First-principles data

We ran rigid-ion Morse (force field) on ordered Ba0.5Ca0.5TiO3 (P4/mmm, #123) (under biaxial strain of +1% in the (001) plane) (remark: without LO-TO splitting) and found that its maximum zone-center phonon frequency (no LO-TO splitting) is 768 1/cm.

We ran PW91 on the cadmium magnesium antimonide CdMg2Sb2 (P-3m1, #164) and found that its bulk modulus B0 is 42 GPa.

We ran DFT (PBE) on intermetallic Ni3Cu3Sn2 (Pm, #6) (+3% shear, axes [010] and [001]) and found that its density of states within about 0.2 eV of the Fermi energy is 0.489 states/eV per atom.

Experimentally, NbReS4 (alloy, P-6m2) has an optical gap of 1.03 eV (1 layer, FTIR absorption onset). When NbReS4 (P-6m2) is calculated with MS2, the computed band gap is 0.0 eV.

Measurements on ZnTe (F-43m) find an electron mass of 0.122 m_e (cubic). When zinc blende ZnTe is calculated with LDA (VWN), the CBM effective mass is 0.06 m_e.

We ran DFT-LDA on intermetallic WMo2 (P-3m1, #164) and found that its V/N is 15 Å^3/atom.

We ran SevenNet-l3i5+D3(BJ) (machine-learned potential) on Zn2HfGeO6 (R3, #146) and found that its frequency of the lowest Γ-point optical mode (negative values denote imaginary frequencies) is 85.89 1/cm.

We ran PW91 on CaMn2PAs (I4mm, #107) and found that its density of states within about 0.2 eV of the Fermi energy is 0.569 states/eV per atom, its spin polarisation of the electronic states near the Fermi level is -24.96 % and its max. atomic spin moment ms is 1.522 μ_B.

We ran r2SCAN meta-GGA on intermetallic RuFe (Cm, #8) (remark: doubtful: it includes the strain energy of another functional's geometry) and found that its ΔHf is 0.5 eV per atom.

We ran rigid-ion Morse (force field) on ordered MgSn0.5Ge0.5O3 (R3, #146) (under 4 GPa) and found that its V/N is 10 Å^3/atom.

When intermetallic Ag7Cd (Cmmm, #65) (under biaxial strain of +2% in the (010) plane, other dimensions fixed) is calculated with DFT-LDA, the density of states within about 0.2 eV of the Fermi energy is 0.259 states/eV per atom and the average in-plane stress (tensile positive) is 4.870 GPa.

When the indium gallium nitride InGa2N3 (P63mc, #186) (uniaxial ε_[11-20] = +3%, ε⊥ = 0) is calculated with HSE06@PBE, the computed band gap is 1.5 eV.

When ordered Ga0.6Al0.4Sb (R3m, #160) (under biaxial strain of +3% in the (0001) plane) is calculated with DFT (PBE), the energy relative to the unstrained structure is 16.32 meV atom⁻¹ and the average in-plane stress (tensile positive) is 2.810 GPa.

When a sheet of ordered HfS0.5Se1.5 (biaxial in-plane strain ε = +1.5%) is calculated with DFT (PBE), the valence band maximum below the vacuum level is 5.8 eV.

When TaNb2N3 (R32) (-1% biaxial strain in the (0001) plane) is calculated with DFT (PBEsol), the energy relative to the unstrained structure is 5.588 meV atom⁻¹ and the average in-plane stress (tensile positive) is -8.230 GPa.

When the mercury iron oxide HgFe5O8 (I-4m2, #119) is calculated with PBE+U, the max. atomic spin moment ms is 4.290 μ_B.